First-principles data

CdPbSeTe [R3m] (pressurized to 8 GPa) was studied in PET-OMat-S (machine-learned potential) (remark: without LO-TO splitting), where its highest zone-center phonon equals 164 cm⁻¹.

TiTaN₂ [P6̄] was studied in MACE-MPA-0 (machine-learned potential) (remark: without LO-TO splitting), where its highest zone-center phonon equals 563 cm⁻¹.

Al₅GaN₆ [R3] was studied in SevenNet-l3i5 (machine-learned potential) (remark: without LO-TO splitting), where its highest zone-center phonon equals 716 cm⁻¹.

Within PET-OMat-S (machine-learned potential), GeSiS₄ [I4̄] (uniaxially strained by +3% along [001], zero transverse strain) (remark: without LO-TO splitting) is found to have a highest zone-center phonon of 498 cm⁻¹.

Within GGA-PBEsol, spinel CdY₂S₄ (+1% biaxial strain parallel to (001)) (remark: without LO-TO splitting) is found to have a highest zone-center phonon of 328 cm⁻¹.

Within r2SCAN meta-GGA, YCd3 [Fm-3m] (remark: without LO-TO splitting) is found to have a highest zone-center phonon of 158 cm⁻¹.

Within GGA-PBEsol, a 2D sheet of molybdenum(IV) telluride (remark: without LO-TO splitting) is found to have a highest zone-center phonon of 295 cm⁻¹.

InGaS2 [R3m] was studied in PBE+D3 (remark: without LO-TO splitting), where its highest zone-center phonon equals 326 cm⁻¹.

CoPtPdNi [Pm] was studied in EAM (force field) (remark: without LO-TO splitting), where its highest zone-center phonon equals 259 cm⁻¹.

Ti₂CO₂ [I4̄m2] was studied in GGA-PBEsol (remark: without LO-TO splitting), where its highest zone-center phonon equals 727 cm⁻¹.

Within GFN1-xTB (tight binding), NbMoS₃Se [Pm] (remark: without LO-TO splitting) is found to have a highest zone-center phonon of 367 cm⁻¹.

AlAuSe₂ [P3̄m1] was studied in MACE-MPA-0 (machine-learned potential) (remark: without LO-TO splitting), where its highest zone-center phonon equals 265 cm⁻¹.

AlInSc₂O₆ [R3] was studied in GGA-PBEsol (remark: without LO-TO splitting), where its highest zone-center phonon equals 656 cm⁻¹.

Within GGA-PBE, TiZrMg₂S₆ [R3] (remark: without LO-TO splitting) is found to have a highest zone-center phonon of 346 cm⁻¹.

Within MACE-MPA-0 (machine-learned potential), InScO₃ [R3c] (-0.5% biaxial strain parallel to (101̄0)) (remark: without LO-TO splitting) is found to have a highest zone-center phonon of 611 cm⁻¹.

Within revPBE, SC16 GaAs [Pa-3] (at 1 GPa) (remark: doubtful; without LO-TO splitting) is found to have a highest zone-center phonon of 238 cm⁻¹. Experimentally, GaAs (F-43m) at ambient pressure has a highest zone-centre phonon of 269 cm⁻¹ (far-infrared ellipsometry).

A sheet of MoSe2 (+1% uniaxial strain along a shortest lattice vector) was studied in GGA-PBE (remark: without LO-TO splitting), where its highest zone-center phonon equals 343 cm⁻¹.

Ga5P3As2 [R3m] was studied in GGA-PBE (remark: without LO-TO splitting), where its highest zone-center phonon equals 361 cm⁻¹.

Within PET-OMat-S (machine-learned potential), HgLa₄CaSe₈ [I4̄] (remark: without LO-TO splitting) is found to have a highest zone-center phonon of 181 cm⁻¹.

AgLi₂Sb [Cmcm] (+1.6% biaxial strain parallel to (001)) was studied in PET-MAD-S 1.6 (machine-learned potential) (remark: without LO-TO splitting), where its highest zone-center phonon equals 326 cm⁻¹.

Within GGA-PBEsol, Al₃InP₂As₂ [Pmm2] (+3% biaxial strain parallel to (010)) (remark: without LO-TO splitting) is found to have a highest zone-center phonon of 411 cm⁻¹.

rock-salt zinc monoxide [Fm3̄m] (+0.5% biaxial strain parallel to (001)) was studied in GGA-PBEsol (remark: without LO-TO splitting), where its highest zone-center phonon equals 258 cm⁻¹. Measurements on unstrained ZnO (P63mc) find a highest zone-centre phonon of 551.7 cm⁻¹ (single crystal, 10 K, inelastic neutron scattering).

InCuSSe [Pmm2] (uniaxially strained by -2.25% along [100], zero transverse strain) was studied in GGA-PBEsol (remark: without LO-TO splitting), where its highest zone-center phonon equals 295 cm⁻¹.

MgAlCH [P4/mmm] (+1.5% axial strain in the [110] direction) was studied in SevenNet-0 (machine-learned potential) (remark: without LO-TO splitting), where its highest zone-center phonon equals 1147 cm⁻¹.